Simulation summary

| Compound | Symmetry | Case | Theory | Remark | Result | experiment |
|---|---|---|---|---|---|---|
| Li6CuCl8 | Fm-3m, cubic | - | LDA | doubtful: it includes the strain energy of another functional's geometry | ΔEf -1.73 eV/atom | - |
| WGeSi | Cmcm | +1% biaxial strain in the (010) plane | PBE | doubtful | density of states within about 0.2 eV of the Fermi energy 0.171 states/eV per atom | - |
| CaCd2As2 | P-3m1, trigonal | (0001) biaxial strain, ε = -1.5% | PBEsol+D3(BJ) | - | volume 22.0 Å^3/atom | unstrained CaCd2As2 (P-3m1): volume 23.99 Å³/atom (diffraction) |
| MgSn3Cd2O6 | P4mm, tetragonal | at 3 GPa | LDA | - | harmonic mean of the directional hole effective masses 0.795 m_0 | - |
| Ag2NiCr3O8 | R-3m, rhombohedral | - | r²SCAN | - | net magnetic moment μ 0.57 μ_B/atom | - |
| GaAlN2 | Cm, monoclinic | - | PBEsol | - | effective mass of electrons 0.24 m_0 | - |
| HfSn2GeO8 | Cmm2, orthorhombic | uniaxial [100] strain of -3% | MACE-MPA-0 (machine-learned potential) | - | strain energy per atom 10.50 meV/atom; uniaxial stress σ (positive in tension) -9.580 GPa | - |
| smithsonite (ZnCO3) | - | - | PBE | - | volume 9.8 Å^3/atom | volume 9.39 Å³/atom (diffraction) |